Calculated properties

Within DFT (LDA), RuPdAlGa [Pmmm] (on the lattice of RuPdZnGa) is found to have a theoretical band-gap energy of 0.00 eV.
Within DFT (LDA), M'-type yttrium tantalate (biaxially strained by -0.5% in the (010) plane) is found to have a theoretical band-gap energy of 3.97 eV. Experimentally, unstrained YTaO4 (P2/c) has a band gap of 5.1 eV (powder, absorption edge and luminescence excitation).
MgBi2O6 [P42/mnm] (+0.5% biaxial strain in the (001) plane) was studied in CAM-B3LYP, where its theoretical band-gap energy equals 3.99 eV. Experiment gives unstrained MgBi2O6 (P42/mnm) an optical gap of 1.61 eV (diffuse reflectance).
CaF₆VZn [P312, No. 149] was studied in ωB97X, where its theoretical band-gap energy equals 7.88 eV.
N₂OTaY [Ima2, No. 46] was studied in hybrid DFT (HSE06), where its theoretical band-gap energy equals 1.96 eV. As measured, N2OTaY (alloy, Pnma) has a band gap of 2.1 eV (diffuse reflectance).
Within PBEsol+DMFT, AlCuMgNi [F4̄3m, No. 216] is found to have a theoretical band-gap energy of 0.00 eV.
Within hybrid DFT (HSE06), GaAl3P3Sb [Cm] (-1% uniaxial strain along [010]) is found to have a theoretical band-gap energy of 0.96 eV.
Within PBEsol+DMFT, Co2MnSb [Fm-3m] (on the lattice of Co2MnGa) is found to have a theoretical band-gap energy of 0.00 eV.
Within hybrid DFT (HSE06), AlBF₄ [I4̄2m, No. 121] is found to have a theoretical band-gap energy of 4.88 eV.
C₃Si₅ [R3m, No. 160] (+2% [0001] uniaxial strain, lateral dimensions fixed) was studied in r2SCAN+D3(BJ)-ATM, where its theoretical band-gap energy equals 0.00 eV.
Within PBEsol+SOC, BaBiNa [F4̄3m, No. 216] is found to have a theoretical band-gap energy of 0.33 eV.
Within hybrid DFT (HSE06), LiRu [P6̄m2, No. 187] is found to have a theoretical band-gap energy of 0.00 eV.
Within hybrid DFT (HSE06), Ag₂Br₃Cl₂Cs₃ [I4/mmm, No. 139] is found to have a theoretical band-gap energy of 3.52 eV.
CN₂Ta₂W [Pm, No. 6] (keeping the Ta₂NbCN₂ lattice) was studied in hybrid DFT (HSE06), where its theoretical band-gap energy equals 0.00 eV.
Si₇Sn [I4̄2m, No. 121] (keeping the GeSi₇ lattice) was studied in LDA+SOC, where its theoretical band-gap energy equals 0.19 eV.
Within mBJ, B₂LuO₆Sc [R3̄, No. 148] (uniaxially strained by +0.5% along [0001]) is found to have a theoretical band-gap energy of 5.74 eV.
CGe₃PbSi₂Sn [Cm, No. 8] was studied in SCAN+rVV10, where its theoretical band-gap energy equals 0.00 eV.
CaCdK₂Sb₂ [P4̄m2, No. 115] (uniaxially strained by +1.2% along [100]) was studied in hybrid DFT (HSE06), where its theoretical band-gap energy equals 1.25 eV.
Within TASK, AlBiSe₃ [R3m, No. 160] is found to have a theoretical band-gap energy of 1.66 eV.
Within TM, HfIr3 [Pm-3m] (at 2 GPa) is found to have a theoretical band-gap energy of 0.00 eV.
BaPRb [F4̄3m, No. 216] was studied in hybrid DFT (HSE06), where its theoretical band-gap energy equals 1.60 eV.
Ga₃InP₂Sb₂ [P3m1, No. 156] (keeping the InAl₃P₂Sb₂ lattice) was studied in HISS (remark: doubtful), where its theoretical band-gap energy equals 0.28 eV.
Within HSE12, Cl₆Cs₂IrRb [Fm3̄m, No. 225] is found to have a theoretical band-gap energy of 4.13 eV.
Within vdW-DF-cx, Au₂Pt [Immm, No. 71] is found to have a theoretical band-gap energy of 0.00 eV.
Within HISS+SOC, B₂Ga₃Sb₅ [R3m, No. 160] (remark: doubtful: so small a gap may close between the k-points) is found to have a theoretical band-gap energy of 0.02 eV.
Within HSEsol, C54 titanium disilicide [Fddd, No. 70] (uniaxially strained by -2.4% along [100]) is found to have a theoretical band-gap energy of 0.00 eV. As measured, unstrained TiSi2 (Fddd) has a band gap of 0 eV (a metal, no gap).
Within DFT-PBEsol, Hg₄S₄TeZn [Imm2, No. 44] (keeping the Cd₄ZnS₄Te lattice) is found to have a theoretical band-gap energy of 0.00 eV.
Within hybrid DFT (HSE06), CuNb₂OS₅ [P1, No. 1] (+4.5% [010] uniaxial strain, lateral dimensions fixed) is found to have a theoretical band-gap energy of 0.00 eV.
Within hybrid DFT (HSE06), PdRh₂ [P3̄m1, No. 164] is found to have a theoretical band-gap energy of 0.00 eV.
O₄SbSc [Cmmm, No. 65] (keeping the ScBiO₄ lattice) was studied in hybrid DFT (HSE06), where its theoretical band-gap energy equals 2.58 eV.
Within revTPSS, ZrSe2 [P21/m] (on the lattice of ZrS2) is found to have a theoretical band-gap energy of 0.19 eV. As measured, unstrained ZrSe2 (1T, P-3m1) has a band gap of 1.2 eV.
Within HISS, tetragonal NbO₃Sr is found to have a theoretical band-gap energy of 0.00 eV.